Simulation summary

K2NiF4-type Sr2TiO4, at the r2SCAN geometry / DFT-HSE06 / computed bandgap energy 3.52 eV; vs experiment: band gap 3.46 eV (K2MgF4-type layered perovskite, powder, diffuse reflectance spectroscopy)
spinel CdCr2S4 / r²SCANh / computed bandgap energy 2.02 eV; vs experiment: optical gap 1.6 eV (spinel, 300 K, approximate)
EuF2 (Fm-3m) / LAK / computed bandgap energy 0.00 eV
SmCrO3 (Pnma) / HSEsol (remark: 4f levels left out) / computed bandgap energy 4.28 eV
Mn3Ta2O8 (I41/a) / r²SCAN0 / computed bandgap energy 5.07 eV
InP, structure relaxed with r2SCAN+rVV10 / an optimally tuned hybrid with spin-orbit coupling / computed bandgap energy 1.39 eV; vs experiment: band gap 1.29 eV (zinc-blende)
β-SrCN2 (R-3m, no. 166) / AM05 / computed bandgap energy 3.35 eV
tetragonal TlInSe2 (I4/mcm, no. 140), structure relaxed with r2SCAN+rVV10 / CAM-B3LYP / computed bandgap energy 3.48 eV; vs experiment: band gap 1.1 eV
Mg2Pb (Fm-3m, no. 225), at the r2SCAN geometry / mBJ / computed bandgap energy 0.40 eV
O3-LiVO2 / PBE+D3 / computed bandgap energy 0.00 eV
chalcopyrite MgSiP2, at the r2SCAN geometry / LC-ωPBE / computed bandgap energy 6.34 eV; vs experiment: band gap 2.34 eV (chalcopyrite, UV-vis-NIR transmittance)
MnNb2O6 (Pbcn) / DFT-r2SCAN / computed bandgap energy 2.08 eV